We ran DFT (PBEsol) on L12 Ni<sub>3</sub>Mn [Pm-3m, cubic] (uniaxially strained by -1% along [001]) and found that its atomic volume is 10.7 A^3/atom. When unstrained Ni3Mn (Pm-3m) is measured, the volume is 11.60 Å³/atom (diffraction).
When Au<sub>2</sub>NiSi [I4/mmm, tetragonal] is calculated with r2SCAN+rVV10, the atomic volume is 14.5 A^3/atom.
We ran HISS on AgFe2IO6 [R3] and found that its atomic volume is 12.3 A^3/atom.
When CdCu<sub>2</sub>GeS<sub>2</sub>Se<sub>2</sub> [Fmm2, orthorhombic] is calculated with SG4, the atomic volume is 20.9 A^3/atom.
We ran PET-MAD-S 1.6 (machine-learned potential) on CsRbK2S2 [P4mm] and found that its atomic volume is 34.8 A^3/atom.
We ran r2SCAN+rVV10 on Ta7Mo [Cmmm] and found that its atomic volume is 17.5 A^3/atom.
We ran DFT (r2SCAN) on Cu3SbS4 [P-43m] and found that its atomic volume is 19.4 A^3/atom. When Cu3SbS4 (I-42m) is measured, the volume is 19.49 Å³/atom (diffraction).
We ran r2SCAN+rVV10 on PtPdCr<sub>6</sub>N<sub>2</sub> [Fm-3m, cubic] and found that its atomic volume is 11.0 A^3/atom.
We ran DFT (r2SCAN) on ordered Ge<sub>0.5</sub>Si<sub>0.5</sub>SSe [C2, monoclinic] and found that its atomic volume is 25.3 A^3/atom.
When Mg3ZnSeTe3 [Cm] (-0.75% biaxial strain in the (100) plane) is calculated with hybrid DFT (HSE06), the atomic volume is 30.4 A^3/atom.
We ran r2SCAN+D3(BJ)-ATM+SOC on ordered FrRb<sub>0.5</sub>K<sub>1.5</sub>H<sub>3</sub> [Cm, monoclinic] and found that its atomic volume is 26.4 A^3/atom.
We ran hybrid DFT (HSE06) on FeAu [P4/nmm] and found that its atomic volume is 15.3 A^3/atom.